DFT results

Cu3Au-type Ni3Sn, +2.4% uniaxial strain along [001]
functional: DFT-r2SCAN
average volume per atom: 13 Å³ per atom
expt.: unstrained Ni3Sn (Pm-3m): volume 13.03 Å³/atom (diffraction)

C6H5ClN2O2 (space group Pc), at 2 GPa
functional: r²SCAN+D3(BJ)
remark: doubtful: the cell isn't fully relaxed
average volume per atom: 9 Å³ per atom
expt.: C6H5ClN2O2 (Pc) at ambient pressure: volume 11.31 Å³/atom (293 K, diffraction)

Ti3NiS6 (titanium nickel sulfide) (space group R-3)
functional: BEEF-vdW
average volume per atom: 17 Å³ per atom
expt.: volume 16.95 Å³/atom (diffraction)

Y3BiO6 (space group R-3)
functional: DFT-r2SCAN
average volume per atom: 16 Å³ per atom